{"compound": "Hf2Ti6C5", "space_group": "Cm", "system": "neutral Hf vacancy (3-fold site), 26-atom cell", "method": "DFT-r2SCAN", "mean outward shift of the defect site's first shell of neighbours [Å]": 0.058, "largest shift of a host atom [Å]": 0.099}
{"compound": "Li3TbBi2", "space_group": "P-3m1, #164", "measured": "volume 22.48 Å³/atom (200 K, diffraction)", "method": "MACE-MPA-0 (machine-learned potential)", "volume [Å³/atom]": 22.7}
{"compound": "Cs2BaI4", "space_group": "C2/m, #12", "method": "HSEsol", "calculated widest gap near the Fermi level [eV]": 4.309, "calculated gap between filled and empty levels [eV]": 4.309}
{"compound": "Yb2Pd5Pt", "space_group": "I4/mmm, #139", "method": "DFT (LDA)", "formation energy [eV/atom]": -0.81}
{"compound": "Hf4Fe2PdPtSb4", "space_group": "I-4", "method": "DFT-PBEsol", "volume [Å³/atom]": 19.4}
{"compound": "GaIn3SbP2As", "space_group": "Cm, #8", "method": "MACE-MPA-0+D3(BJ) (machine-learned potential)", "formation energy [eV/atom]": -0.14}
{"compound": "SnGeSi2O8", "space_group": "Pm", "system": "N substituting for O (site 2 of 8), 12.5% N", "method": "DFT (LDA)", "net spin moment of the cell [μB]": 1, "largest spin moment on one atom [μB]": 0.687}
{"compound": "Zr3Ni2PdAl3", "space_group": "P-62m", "method": "DFT-PBEsol", "volume [Å³/atom]": 16.2}
{"compound": "Ba8Au2P", "space_group": "C2/m", "system": "(100) surface, 19.9 Å film", "method": "DFT-HSE06", "density of states within about 0.2 eV of the Fermi level [states/eV per atom]": 0.752}
{"compound": "(11-20)-oriented MgIr2Zn6 surface", "space_group": "R-3m, #166", "system": "10.9 Å slab", "method": "DFT-PBEsol", "work function [eV]": 4.01}
{"compound": "Pd9AgZn2", "space_group": "P4/mmm, #123", "system": "neutral zinc vacancy (V_Zn), 48-atom cell, chemical potentials of the pure elements", "method": "DFT-r2SCAN", "formation energy [eV]": 2.52}
{"compound": "θ-Al2Cu", "space_group": "I4/mcm", "system": "Na substituting for Al, 25% Na", "method": "MS-PBEl", "density of states within about 0.4 eV of the Fermi level [states/eV per atom]": 0.322}
{"compound": "Nb3WAl2C2", "space_group": "P3m1", "method": "mBEEF", "density of states within about 0.4 eV of the Fermi level [states/eV per atom]": 0.366}
{"compound": "ZrMoN", "space_group": "P4/nmm", "system": "(100) surface, 6.4 Å film", "method": "SCAN+rVV10", "density of states within about 0.2 eV of the Fermi level [states/eV per atom]": 0.826}
{"compound": "Hf2Al", "space_group": "P6_3/mmc, #194", "method": "revTPSS", "volume [Å³/atom]": 19.3}
{"compound": "famatinite Cu3SbS4", "space_group": "I-42m", "system": "N substituting for S, 12.5% N", "method": "DFT-r2SCAN", "density of states within about 0.4 eV of the Fermi level [states/eV per atom]": 0.401}
{"compound": "Ti2InS", "space_group": "R3m", "system": "neutral In vacancy, 28-atom cell", "method": "DFT-HSE06", "density of states within about 0.4 eV of the Fermi level [states/eV per atom]": 0.593}
{"compound": "ilmenite magnesium titanium trioxide", "system": "hafnium dopant on a titanium site (Hf_Ti), 25% Hf doping", "measured": "undoped MgTiO3 (R-3): band gap 3.7 eV (298 K)", "method": "WC", "calculated widest gap near the Fermi level [eV]": 3.639, "calculated gap between filled and empty levels [eV]": 3.639}
{"compound": "HfZrBi", "space_group": "Pnma", "system": "Mg substituting for Bi, 1 in 8", "method": "optB88-vdW", "density of states within about 0.4 eV of the Fermi level [states/eV per atom]": 0.905}
{"compound": "NdTe", "system": "(001) film, about 10 Å thick", "method": "DFT-PBEsol", "work function [eV]": 2.89}
{"compound": "GaAl3N3P", "space_group": "Cm, #8", "system": "silicon dopant on an aluminum site (Si_Al) (site 3 of 6), 1 out of 12", "method": "LAK", "calculated widest gap near the Fermi level [eV]": 0.423, "calculated gap between filled and empty levels [eV]": 0.000}
{"compound": "TiNbVIr", "space_group": "F-43m", "system": "(110) surface, 6.5 Å film", "method": "DFT-HSE06", "remark": "doubtful: it includes the strain energy of another functional's geometry", "surface energy [J/m2]": 2.69}
{"compound": "chalcopyrite CuGaSe2", "space_group": "I-42d", "system": "Cd substituting for Cu, 1 in 10", "measured": "undoped CuGaSe2 (chalcopyrite, I-42d): band gap 1.7 eV (298 K)", "method": "DFT-HSE06", "calculated widest gap near the Fermi level [eV]": 1.162, "calculated gap between filled and empty levels [eV]": 0.000}
{"compound": "HfTiSSe3", "space_group": "Pm, #6", "method": "r²SCAN+D3(BJ)", "formation energy [eV/atom]": -1.48}
{"compound": "CaNi4Ga8", "space_group": "C2/m, #12", "method": "HSE12", "density of states within about 0.4 eV of the Fermi level [states/eV per atom]": 0.239}
{"compound": "titanium(IV) oxide-II", "system": "lanthanum dopant on a titanium site (La_Ti), 1 out of 8", "method": "r²SCAN+D3(BJ)-ATM", "net spin moment of the cell [μB]": 1, "largest spin moment on one atom [μB]": 0.356}
{"compound": "Zr4TiC5", "space_group": "R-3m", "system": "neutral Ti-on-Zr antisite (site 1 of 2), 30-atom cell, from the pure elements", "method": "r²SCAN+SOC", "remark": "doubtful: it includes the strain energy of another functional's geometry", "formation energy [eV]": 0.48}
{"compound": "trirutile magnesium ditantalate", "system": "silver dopant on a magnesium site (Ag_Mg), 1 out of 4", "method": "TASK", "remark": "doubtful", "net spin moment of the cell [μB]": 0.333, "largest spin moment on one atom [μB]": 0.174}
{"compound": "Na2Lu2S3O", "space_group": "C2, #5", "method": "DFT-r2SCAN", "remark": "doubtful: the cell's symmetry or starting geometry may have kept it from a lower structure", "volume [Å³/atom]": 19.2}
{"compound": "cupric molybdate-III", "system": "chlorine dopant on an oxygen site (Cl_O) (next to 1 Cu and 2 Mo), 12.5% Cl doping", "method": "DFT-PBEsol", "remark": "not the ground state", "density of states within about 0.4 eV of the Fermi level [states/eV per atom]": 0.335, "spin polarisation near the Fermi level [%]": -55.29, "net spin moment of the cell [μB]": 1, "largest spin moment on one atom [μB]": 0.411}
{"compound": "MgPSe3", "space_group": "R-3, #148", "system": "free-standing 2D crystal, 3 layers thick", "method": "optB86b-vdW", "electron affinity [eV]": 3.96}
{"compound": "Ti3VC2N2", "space_group": "Cm", "system": "(010) surface, 5.9 Å film", "method": "HISS", "work function [eV]": 3.71}